Y₅Ni₂ (20-1) surface (C2/c, No. 15), no spin by r²SCAN -> specific surface energy 1.19 J m-2
YAuF₆ (C2, No. 5) by r²SCAN -> formation energy from the elements -2.81 eV atom⁻¹
Ga4SnSb2Te (I-42m) by r2SCAN+rVV10 -> theoretical Eg (direct) 0.46 eV
Lu₂RuO₆ (P321, No. 150) by r²SCAN -> atomic volume 12.7 Å³ per atom
Sr2Fe5Pt12 (R-3m) by r²SCAN -> atomic volume 16.8 Å³ per atom
NbAuSn₂ (P6/mmm, No. 191) by r²SCAN -> volumetric mass density 9.39 g/cm^3, energy above the convex hull of competing phases 189 meV per atom, cohesive energy (E_coh) 4.06 eV atom⁻¹, N(EF) 0.60 per eV per atom
Rb2SrMn4P4 (I4/mmm) by HSE06 -> theoretical Eg (direct) 1.48 eV
Ho₄Ga₂AlSi₂ (P6₃/mmc, No. 194) by r²SCAN (remark: 4f moments left out) -> total magnetic moment per atom 0.00 Bohr magnetons per atom
PdTi₂O₆ (Cmmm, No. 65) by r2SCANh -> total magnetic moment per atom 0.00 Bohr magnetons per atom
BaZn4O5 (Cmc21) by r²SCAN -> volumetric mass density 5.81 g/cm^3, energy above the convex hull of competing phases 55 meV per atom, cohesive energy (E_coh) 4.04 eV atom⁻¹
HfN (R-3m), (01-18) surface by r²SCAN -> specific surface energy 1.99 J m-2
YMnAlSi₂ (P-3m1, No. 164) by r²SCAN -> atomic volume 20.0 Å³ per atom
BaAl2O(BO3)2 (R32) by diffusion Monte Carlo on cohesion (with LDA's fixed nodes, against r2SCAN+rVV10) -> DMC correction to E_coh -0.16 eV atom⁻¹
Nb5Co4Ge (P2/c) by r²SCAN (remark: the magnetic order is undecided) -> highest magnetic moment on any atom 1.68 Bohr magnetons, magnetization 0.03 T, abs(P(EF)) 3 %
V₂OCl₄ (P2, No. 3) by r2SCAN+U+rVV10 -> highest magnetic moment on any atom 2.51 Bohr magnetons, magnetization 0.00 T, ferromagnetic stabilization energy relative to the lowest competing magnetic order -12 meV per magnetic atom
ScW2Re2C4 (P63mc) by r²SCAN -> volumetric mass density 13.91 g/cm^3, energy above the convex hull of competing phases 97 meV per atom, cohesive energy (E_coh) 7.43 eV atom⁻¹, N(EF) 0.29 per eV per atom
GeAs₂S₅ (P-1, No. 2) by r2SCAN+rVV10 -> theoretical electronic band gap 2.25 eV
Cu₂RuWO₆ (C2/m, No. 12) by r²SCAN -> atomic volume 13.1 Å³ per atom
CaAl₂TaS₆ (P2/m, No. 10) by r2SCAN+rVV10 -> volumetric mass density 3.72 g/cm^3, energy above the convex hull of competing phases 89 meV per atom, cohesive energy (E_coh) 5.08 eV atom⁻¹
CuIn3Si2 (P63/mmc) by r²SCAN -> theoretical electronic band gap 0.00 eV
ScTi3Co3Pd9 (P-3m1) by r²SCAN -> atomic volume 14.4 Å³ per atom
TaAs₂ (P2₁/c, No. 14) by r²SCAN -> total magnetic moment per atom 0.00 Bohr magnetons per atom
Mn4NH3 (Pm-3m) by r²SCAN -> total magnetic moment per atom 0.00 Bohr magnetons per atom
MnCu4C2S2 (P-1) by r2SCAN+rVV10 (remark: the magnetic order is undecided) -> total magnetic moment per atom 0.00 Bohr magnetons per atom
ordered Mg₀.₂₅Cd₀.₇₅Te (P-43m, No. 215) by r2SCAN+rVV10 -> modulus of rigidity (G) 13 GPa, Young's modulus (Y) 36 GPa
Al₂Si₂O₇ (C2/m, No. 12) by DD-r2SCANH -> theoretical electronic band gap 9.43 eV
GeRuO₄ (P2₁/c, No. 14) by HSE06 -> theoretical Eg (direct) 2.45 eV
SnWSe₅ (P1, No. 1) by r2SCAN+rVV10 (remark: without spin-orbit coupling) -> theoretical electronic band gap 0.19 eV
YCoMnO5 (P21/c) by r2SCAN+U -> atomic volume 10.4 Å³ per atom
orthorhombic Li₂NiO₂ by r2SCANh -> atomic volume 9.1 Å³ per atom; vs measured: volume = 9.39 Å³/atom (diffraction)
ordered Co₂Ge₀.₅Si₀.₅ (Pna2₁, No. 33) by PBEsol -> modulus of rigidity (G) 89 GPa, Young's modulus (Y) 236 GPa
Pb₂ZrO₅ (P2₁/c, No. 14) by r2SCAN+rVV10 -> volumetric mass density 8.19 g/cm^3, energy above the convex hull of competing phases 65 meV per atom